Computed values

Within r2SCAN, Hg3 S2 Se2 Zn1 (C2, no. 5) is found to have a highest phonon frequency at q = 0 for the cell used in the calculation of 286.8 1/cm and an alloy formation enthalpy from the I4̄2d parent compounds Hg₂SSe and Zn₂SSe of 6.725 meV atom⁻¹. Within r2SCAN, the tin cadmium selenide SnCdSe₂ (P4̄m2, no. 115) (remark: without LO-TO splitting) is found to have a highest Γ-point phonon frequency of 179 1/cm. SrCaAu2Zn (Imm2) (-1% uniaxial strain along [001]) was studied in PBEsol, where its DOS within ~0.2 eV of E_F equals 0.446 states/eV per atom, its elastic strain energy equals 0.490 meV atom⁻¹ and its applied uniaxial stress (σ > 0 for tension) equals -0.649 GPa. Within BLYP+D3(BJ), cubic perovskite CsYbCl₃ is found to have a volume per atom of 31.8 Å³/atom. As4 Se5 (P2₁/m, no. 11) (P = 3 GPa) was studied in r2SCAN+D3(BJ), where its first-shell As bond distance (max.) equals 2.491 angstrom and its ΔV/V_0 equals -11.78 %. intermetallic CaNi₃Zn₂ (P6/mmm, no. 191) was studied in PBEsol, where its (ρλ)_ab equals 18.05 10⁻¹⁶ Ω m², its product of resistivity and electron mean free path along the c direction equals 6.661 10⁻¹⁶ Ω m², its Poisson's ratio from the Hill-averaged bulk and shear moduli equals 0.275, its speed of sound (longitudinal, polycrystalline) equals 5.459 km/s, its polycrystalline shear wave velocity equals 3.040 km/s and its θ_D^el equals 415.1 K. B2 MnZn (Pm3̄m, no. 221) was studied in SevenNet-0 (machine-learned potential), where its volume per atom equals 13.6 Å³/atom. When it is measured, the volume is 14.47 Å³/atom (diffraction). Within HSE06, the hafnium platinum oxide HfPt₂O₆ (P3̄1m, no. 162) is found to have a calculated minimum direct band gap of 3.408 eV. Ag1 Au1 Ga4 In2 La2 (C2, no. 5) ((001) biaxial strain, ε = +1.6%) was studied in PBEsol, where its volume per atom equals 22.0 Å³/atom. Within r2SCAN, As1 Mo3 P2 (P6̄m2, no. 187) is found to have a ρ(300 K) of 12.9 μΩ·cm. Within r2SCAN, Ba1 N2 Si1 (I4̄2d, no. 122) ((110) biaxial strain, ε = +2.4%) is found to have an elastic strain energy of 7.843 meV atom⁻¹ and a mean in-plane normal stress in the tension-positive convention of 3.547 GPa. Within PBEsol, Ba2AlGa3O8 (P1) is found to have an average bond length from Ga to its 4 closest atoms of 1.843 angstrom. Sr2Br3Cl (P-4m2) was studied in PBEsol, where its directionally averaged hole effective mass (harmonic mean) equals 0.859 m₀, its modulus of rigidity (Hill average) equals 10.77 GPa, its VRH Young's modulus equals 29.15 GPa, its highest phonon frequency at q = 0 for the cell used in the calculation equals 150.0 1/cm, its alloy formation enthalpy from the Fm3̄m parent compounds SrCl₂ and SrBr₂ equals 11.03 meV atom⁻¹ and its Poisson's ratio from the Hill-averaged bulk and shear moduli equals 0.353. Within optB88-vdW, intermetallic W₃Pt₆Co₂Cu (Cmmm, no. 65) (remark: doubtful: it includes the strain energy of another functional's geometry) is found to have an E_form of -0.16 eV/atom. the calcium zinc silicide CaZnSi (C2/m, no. 12) (at the lattice parameters of CaZnAl) was studied in HSE06, where its calculated E_gap equals 0.00 eV. Within MACE-MPA-0 (machine-learned potential), the scandium aluminum iron oxide Sc₆AlFeO₂ (Fm3̄m, no. 225) is found to have a modulus of rigidity (Hill average) of 48.79 GPa, a VRH Young's modulus of 121.8 GPa, a highest phonon frequency at q = 0 for the cell used in the calculation of 369.2 1/cm, a Poisson's ratio from the Hill-averaged bulk and shear moduli of 0.248, a speed of sound (longitudinal, polycrystalline) of 6.258 km/s and a polycrystalline shear wave velocity of 3.621 km/s. intermetallic Y₃Zn₂Ga (P3̄m1, no. 164) was studied in r2SCAN, where its ρ(300 K) equals 44.6 μΩ·cm. Ca2 O1 Te1 (P4/nmm, no. 129) was studied in r2SCAN, where its calculated minimum direct band gap equals 2.291 eV. Within LDA, S5 Se3 Zr4 (Pm, no. 6) is found to have a directionally averaged hole effective mass (harmonic mean) of 0.297 m₀. Hf1 S1 Se5 Zr2 (P3m1, no. 156) was studied in r2SCAN, where its conduction-band effective mass equals 0.52 m₀. Within PBEsol, Cu2 S3 Si1 (Cmc2₁, no. 36) (+1% strain applied along the [100] axis) is found to have a low-frequency dielectric constant of 10.8. intermetallic Mg₂NiAg (Fm3̄m, no. 225) (at the lattice parameters of Mg₂PtAg) was studied in r2SCAN, where its average nearest-neighbor distance ⟨d_NN⟩ equals 2.780 angstrom and its average distance from the Ni site to its 8 nearest neighbors equals 2.780 angstrom. Within LDA, 1T-SnSSe (+3% strain applied along the [112̄0] axis) is found to have a volume per atom of 23.2 Å³/atom. 15R-zinc sulfide (R3m, no. 160) ((0001) biaxial strain, ε = +0.8%) was studied in PBEsol (remark: without LO-TO splitting), where its highest Γ-point phonon frequency equals 334 1/cm. Experiment gives unstrained ZnS (F-43m) a highest zone-centre phonon of 277 cm⁻¹ (Raman scattering at room temperature).